compound & symmetry & system & measured & functional & remark & result \\
\hline
Al3NiPtTi (010) & Amm2, #38 & 5.8 Å film & - & GGA-PBE & - & work function 4.2 eV \\
CGeSi4 & P3m1, #156 & Bi_Ge defect, 1 in 4 & - & GGA-PBEsol & - & substitution energy 2.2 eV \\
fluorite-type cobalt disilicide & - & - & formation enthalpy -98.7 kJ/mol, or -0.341 eV/atom (powder, 298 K, Knudsen effusion mass spectrometry) & PW91 & doubtful: it includes the strain energy of another functional's geometry & energy of formation -0.4 eV/atom \\
Li4SSe & R-3m, #166 & Bi_S defect, 1 in 4 & - & GGA-PBE & - & lattice constant a 4.254 Å; lattice constant c 20.51 Å; mean distance from the doped site to its 8 nearest neighbours 2.751 Å; change in volume per atom 6.806 % \\
Si4TiZr (110) & F222, #22 & 8.6 Å film & - & GGA-PBEsol & - & density of states within about 0.2 eV of the Fermi level 0.615 states/eV per atom \\
AuNiSb2 (11-20) & P-3m1, #164 & 4.2 Å film & - & optB88-vdW & doubtful: it includes the strain energy of another functional's geometry & surface energy 0.8 J/m2 \\
HfMoN2 & P-6m2, #187 & - & - & SevenNet-l3i5 (machine-learned potential) & - & energy of formation -1.0 eV/atom \\
cubic boron monoarsenide (110) & F-43m, #216 & 20.4 Å film & bulk BAs (zinc blende, F-43m): smallest direct gap 4.12 eV (300 K, spectroscopic ellipsometry) & GGA-PBEsol & - & theoretical smallest direct gap 1.427 eV \\
AlAs2Ga & P3m1, #156 & neutral V_Al defect (site 1 of 2), under +2.4% of biaxial strain in the (0001) plane, 32-atom cell & - & HSE06 & doubtful & net spin moment of the cell 0.000 μB; largest spin moment on one atom 0.000 μB \\
CoFe (11-20) & R-3m, #166 & 8.9 Å film & - & EAM (force field) & - & surface energy 2.0 J/m2 \\
Br2Cs3I2Rb & R-3m, #166 & - & - & PET-MAD-S 1.6 (machine-learned potential) & - & lowest optical phonon at the zone centre (negative if imaginary) 28.67 cm⁻¹ \\
BiSbSnTe4 & C2/m, #12 & neutral V_Bi defect, 42-atom cell, from the pure elements & - & rev-vdW-DF2 & doubtful: it includes the strain energy of another functional's geometry & defect formation energy 2.2 eV \\
GeSiW & I4mm, #107 & neutral Ge_Si defect, 27-atom cell & - & GGA-PBEsol & - & density of states within about 0.4 eV of the Fermi level 0.203 states/eV per atom \\
Al2Ti & Cmmm, #65 & - & - & GGA-PBEsol & - & density of states within about 0.4 eV of the Fermi level 0.487 states/eV per atom \\
B2 AlPd (110) & - & 8.6 Å film & - & PW91 & - & density of states within about 0.2 eV of the Fermi level 0.385 states/eV per atom \\
S5Te4 & P1, #1 & - & - & LDA & - & shear modulus (Hill average) 16.51 GPa; Young's modulus (Hill average) 42.01 GPa; Poisson's ratio (Hill average) 0.272 \\
Mg4Se3Te (11-20) & R3m, #160 & 10.8 Å film & - & GGA-PBE & - & ionization energy 5.7 eV \\
Ge2HfSi4Ta2 (001) & C222, #21 & 13.4 Å film & - & optB86b-vdW & - & density of states within about 0.2 eV of the Fermi level 0.496 states/eV per atom \\
Bi2STe2 & R-3m, #166 & 2D sheet, 3 layers & - & PBEsol+D3(BJ) & - & ionization energy 5.1 eV \\
LaLuO3 & P3m1 & (11-20) surface, 3.8 Å film & bulk LaLuO3 (perovskite, Pnma): optical gap 5.6 eV & LAK & - & theoretical smallest direct gap 3.412 eV \\
GePt2Si & Pmma, #51 & - & - & GGA-PBEsol & - & energy of formation -0.5 eV/atom \\
Au3Mo2Pt3 & P4mm, #99 & - & - & PBE+SOC & - & density of states within about 0.4 eV of the Fermi level 1.515 states/eV per atom \\
CeHf3O8 & Pm-3m & - & - & GGA-PBEsol & - & mean electronic relative permittivity 5.976; long-wavelength refractive index (mean over directions) 2.445; birefringence (extraordinary less ordinary index) 0.000 \\
NiPdSi2 (100) & Pmn21, #31 & 5.1 Å film & - & r²SCAN & - & theoretical band gap 0.0 eV \\
Pt2S2SeTe (010) & Cm, #8 & 5.6 Å film & - & GGA-PBE & doubtful: it includes the strain energy of another functional's geometry & surface energy 0.8 J/m2 \\
CuPt-ordered AsIn2P (11-20) & - & 6.3 Å film & - & GGA-PBEsol & - & mean distance to the nearest neighbour 2.558 Å; distance between the film's outermost nuclei 4.836 Å; shortest distance between two atoms 2.514 Å \\
calcium dichloride & R-3m, #166 & 2D sheet, 2 layers & bulk CaCl2 (Pnnm): band gap 10.5 eV (single crystal, XPS and quantum yield) & HSE06@PBE & - & theoretical smallest direct gap 7.307 eV \\
Al3InN4 & P-43m, #215 & Ga_In defect, 1 in 4 & - & GGA-PBE & - & substitution energy -1.6 eV \\
tetragonal lead titanium oxide & P4mm, #99 & Ag_Pb defect, 25% Ag & - & RPBE & doubtful & net spin moment of the cell 0.469 μB; largest spin moment on one atom 0.060 μB \\
AlGaIn2O6 & Cm, #8 & - & - & MACE-MPA-0 (machine-learned potential) & - & bulk modulus 132 GPa \\
3C-metallic silver & - & Li_Ag defect, 1 in 27 & - & GGA-PBEsol & - & lattice constant a 4.043 Å; mean distance from the doped site to its 12 nearest neighbours 2.842 Å; change in volume per atom -0.509 % \\
AlP & Imm2 & As substituting for P, under -1% of biaxial strain in the (110) plane, 1 in 16 & undoped AlP (zincblende, F-43m): band gap 2.45 eV (298 K, indirect) & LAK & - & theoretical widest gap near the Fermi level 2.136 eV; theoretical gap between filled and empty levels 2.136 eV \\